When CuInAl$_{3}$GaO$_{8}$ (R3m) is calculated with HSE06, the cell volume per atom is 10.1 Å³/atom.
When LaZrCo2Si2 (P-3m1) is calculated with vdW-DF2, the cell volume per atom is 18.8 Å³/atom.
When LaYAgZn (P4mm) is calculated with PBEsol, the cell volume per atom is 24.0 Å³/atom.
We ran PBEsol on YSc$_{3}$Al$_{4}$Sn$_{4}$ (Cm) and found that its cell volume per atom is 21.3 Å³/atom.
When B2BaMgO5 (C2) (ε_biax = -1% in the (100) plane) is calculated with HSE06, the cell volume per atom is 13.1 Å³/atom.
When iron monosulfide (P6$_{3}$/mmc) is calculated with r2SCAN, the cell volume per atom is 12.2 Å³/atom. Experiment gives FeS (P-62c) a volume of 15.11 Å³/atom (diffraction).
We ran HSE06 on Ti$_{2}$MoNi (P4/mmm) and found that its cell volume per atom is 14.6 Å³/atom.
When Sr$_{2}$PbSnO$_{6}$ (P2$_{1}$/c) (external pressure of 8 GPa) is calculated with MACE-MPA-0 (machine-learned potential), the cell volume per atom is 13.7 Å³/atom.
When LiNi2P2 (I4/mmm) is calculated with PET-OMat-S (machine-learned potential), the cell volume per atom is 13.0 Å³/atom. As measured, LiNi2P2 (I4/mmm) has a volume of 13.04 Å³/atom (diffraction).
When Sn$_{3}$TeSe$_{5}$ (R3) ((0001) plane strained biaxially by -1.5%) is calculated with r2SCAN+rVV10, the cell volume per atom is 27.0 Å³/atom.
When InGa$_{2}$AsSb$_{2}$ (P3m1) is calculated with r2SCAN, the cell volume per atom is 28.9 Å³/atom.
We ran PBEsol on CaLaAsSe (R3m) and found that its cell volume per atom is 27.3 Å³/atom.
When Sr$_{2}$BN$_{2}$Br (R$\bar{3}$m) is calculated with r2SCAN, the cell volume per atom is 21.8 Å³/atom.
We ran rVV10 on Sn$_{4}$TiS$_{4}$Se$_{6}$ (P3m1) ((0001) plane strained biaxially by +1.5%) and found that its cell volume per atom is 25.3 Å³/atom.
When InGaB3As5 (Cm) is calculated with PBEsol, the cell volume per atom is 17.6 Å³/atom.
We ran vdW-DF3-opt2 on lanthanum scandium oxide (P$\bar{6}$m2) and found that its cell volume per atom is 18.5 Å³/atom. Measurements on LaScO3 (Pnma) find a volume of 13.31 Å³/atom (diffraction).
When Co4HfNbSi4 (Cmmm) (+1.6% uniaxial strain along [100]) is calculated with MACE-MPA-0 (machine-learned potential), the cell volume per atom is 13.1 Å³/atom.
We ran PET-OMat-S (machine-learned potential) on CsSbCl6 (R-3) and found that its cell volume per atom is 34.7 Å³/atom.
When ordered MgSbS$_{2}$Br$_{0.5}$Cl$_{0.5}$ (Cm) is calculated with HSE06, the cell volume per atom is 23.5 Å³/atom.
We ran r2SCAN on MgLaCu2 (P63/mmc) (remark: doubtful: it relaxed to a cell whose proportions differ from the given one's by over 8%) and found that its cell volume per atom is 20.9 Å³/atom.
When SrLiBi (P$\bar{6}$m2) is calculated with HISS+SOC, the cell volume per atom is 30.2 Å³/atom.
When HfTaGaC (P$\bar{3}$m1) ((11$\bar{2}$0) plane strained biaxially by +1%) is calculated with r2SCAN, the cell volume per atom is 15.4 Å³/atom.
We ran PET-OMAD-S+D3(BJ) (machine-learned potential) on Na$_{2}$HgBr$_{3}$Cl (Amm2) and found that its cell volume per atom is 26.3 Å³/atom.
When HgInNO (Pmc21) is calculated with r2SCANh, the cell volume per atom is 16.5 Å³/atom.
When ordered Hg$_{0.5}$Zn$_{0.5}$Se (R3m) is calculated with PBEsol, the cell volume per atom is 25.5 Å³/atom.
We ran Stillinger-Weber (force field) on ordered Cd$_{0.75}$Zn$_{0.25}$Se (R3m) (external pressure of 3 GPa) and found that its cell volume per atom is 25.1 Å³/atom.
When MgLiCuSnS4 (I-4) is calculated with HSE06, the cell volume per atom is 21.4 Å³/atom.
We ran SCAN on ZrAlSe (P4/nmm) and found that its cell volume per atom is 19.7 Å³/atom.
When PtNi$_{2}$Cu$_{3}$ (P$\bar{6}$m2) is calculated with LDA, the cell volume per atom is 11.5 Å³/atom.
When CaAgSi$_{3}$ (I4mm) is calculated with r2SCAN, the cell volume per atom is 18.7 Å³/atom.
We ran r2SCAN+D3(BJ) on dicalcium germanate (Fddd) and found that its cell volume per atom is 13.8 Å³/atom. As measured, Ca2GeO4 (Pnma) has a volume of 14.46 Å³/atom (295 K, diffraction).
We ran r2SCAN+rVV10 on BeZn$_{3}$Se$_{2}$Te$_{2}$ (Pmm2) and found that its cell volume per atom is 23.8 Å³/atom.